formula  symmetry  experimental value  method  atomic volume [Å³/atom]
KCoO2  P63/mmc  KCoO2 (P4/nmm): volume = 14.36 Å³/atom (diffraction)  r²SCAN+rVV10  10.8
NaPrNi₂O₆  R32  -  r2SCAN meta-GGA  10.2
lithium azide (LiN₃)  C2/m  -  r2SCAN meta-GGA  10.7
tetragonal barium molybdate  -  volume = 16.67 Å³/atom (298 K, diffraction)  r2SCAN meta-GGA  16.8
Pb₂IBr₂Cl  Pmc2₁  -  r²SCAN+rVV10  30.7
TmAg₂AsS₄  Cm  -  r²SCAN+rVV10  20.1
BaAl₅  P6/mmm  -  r2SCAN meta-GGA  21.8
Mg₂PtGa  P6₃/mmc  -  r2SCAN meta-GGA  17.7
GaGe4SCl  R3m  -  vdW-DF3-opt2  24.1
Cs₂Ba₂SnSe  R3̄m  -  r2SCAN meta-GGA  49.1
MoReO₆  P4mm  -  DFT (PBEsol)  13.4
Ca₃Hg₄Po  R3̄m  -  r2SCAN meta-GGA  28.2
barium tantalum oxynitride (BaTaO₂N)  Pmc2₁  -  r²SCAN+rVV10  13.9
Ca₂Pd₂In  C2/c  -  r²SCAN+rVV10  22.6
potassium aluminum molybdate (KAlMo₂O₈)  P4̄  -  r2SCAN meta-GGA  20.9
Cs₂NaCoCl₆  Fm3̄m  -  r²SCAN+rVV10  25.6
InSnSe  R3̄m  -  r²SCAN+rVV10  31.6
KTlCl₂  I4/mmm  -  r²SCAN+rVV10  26.8
vanadium pentoxide (V₂O₅)  P4/n  V2O5 (Pmmn): volume = 12.80 Å³/atom (292 K, diffraction)  PBE0  13.9
TiMoN₂  P6₃/mmc  -  r2SCAN meta-GGA  9.8
ZnSnSe₂  R3m  -  r²SCAN+rVV10  26.2
Na₂Pd₃S₄  Fmmm  -  r²SCAN+rVV10  20.2
PrYCl₆  P6̄  -  r²SCAN+rVV10  24.5
La₂SeI  R3̄m  -  r²SCAN+rVV10  31.1
Li₂CdS₂  P3̄m1  -  r2SCAN meta-GGA  17.3
YCd₃  Pm3̄m  YCd3 (Fm-3m): volume = 25.45 Å³/atom (diffraction)  r2SCAN meta-GGA  23.7
rubidium cyanate (RbOCN)  Cm  -  r²SCAN+rVV10  17.9
KAlSn  P63/mmc  -  r2SCAN meta-GGA  33.9
RbKWO4  C2/m  -  r2SCAN meta-GGA  19.3
LaPtBC  P4/nmm  -  DFT (PBE)  15.4
silicon disulfide (SiS₂)  P4₂/nmc  SiS2 (I-42d): volume = 21.34 Å³/atom (diffraction)  r²SCAN+rVV10  20.9
RbFeH₃  P6₃/mmc  -  r2SCAN meta-GGA  14.4